According to GFN1-xTB (tight binding), ordered In0.5Ga0.5N (No. 156) (-1% uniaxial strain along [0001]) has a volume per atom of 15 Å³ per atom.
In experiments on AlAsO4 (P3121), the volume is 13.66 Å³/atom (diffraction). According to PBEsol, AlAsO4 (aluminum arsenate) (No. 65) has a volume per atom of 9 Å³ per atom.
At the r²SCAN+SOC level, ordered Sr1.75Ca0.25As (No. 160) shows a volume per atom of 44 Å³ per atom.
According to HSE06+D3(BJ), HfSe4Sn (No. 10) has a volume per atom of 24 Å³ per atom.
According to PBEsol, ordered ZnS0.75Te0.25 (No. 160) (-3% uniaxial strain along [0001]) has a volume per atom of 21 Å³ per atom.
At the TM level, KCdSb (P63/mmc) shows a volume per atom of 33 Å³ per atom.
According to r²SCAN, Bi2CaO6 (No. 162) has a volume per atom of 15 Å³ per atom.
At the LDA+U level, Hf2O8PbSi (No. 35) shows a volume per atom of 11 Å³ per atom.